Calculated properties

| formula | space group | system | functional | remark | result | experimental value |
|---|---|---|---|---|---|---|
| Ba2ZnAsN | P21/m, no. 11 | (10-1) slab | r2SCAN | - | ionisation energy I at the semilocal level 2.00 eV; semilocal EA 1.09 eV | - |
| lanthanum trifluoride | P63/mmc, no. 194 | - | r2SCAN | - | cell volume per atom 13.8 Å³/atom | volume 13.70 Å³/atom (diffraction) |
| Rh2PbTe | P-6m2, no. 187 | - | r2SCAN | - | cell volume per atom 20.2 Å³/atom | - |
| ordered CuAlSe0.5S1.5 | C2, no. 5 | - | HSE06+D3 | - | cell volume per atom 18.6 Å³/atom | - |
| CuPt2S4 | Fd-3m | - | r2SCAN | - | formation energy per atom -0.40 eV/atom | - |
| Sc2Ni2Sn | P4/mbm, no. 127 | - | r2SCAN | - | mass per unit volume 6.43 g/cm3; energy above the convex hull of competing phases 8 meV/atom; cohesive energy 4.72 eV/atom; total density of states (TDOS) at EF 0.69 per eV per atom | - |
| aluminium tantalate | P2/c, no. 13 | (011) slab | r2SCAN | - | surface energy γ 1.29 J m⁻² | - |
| Ba2H3Br | P-3m1, no. 164 | - | r2SCAN | - | mass per unit volume 4.53 g/cm3; energy above the convex hull of competing phases -2 meV/atom; cohesive energy 3.23 eV/atom | - |
| Tb2ThNi2 | C2/m, no. 12 | - | r2SCAN | 4f moments left out | magnetic moment per atom 0.00 Bohr magnetons per atom | - |
| SiO2: α-quartz with 3 C added, structure 3d9252 | - | - | PBEsol | - | E − E_initial -0.60 eV | - |
| copper(I) perrhenate | I-4, no. 82 | - | r2SCAN+rVV10 | - | computed energy band gap 1.51 eV | - |
| SrSnS3 | Pnma | - | HSE06 | - | computed energy band gap 1.60 eV | - |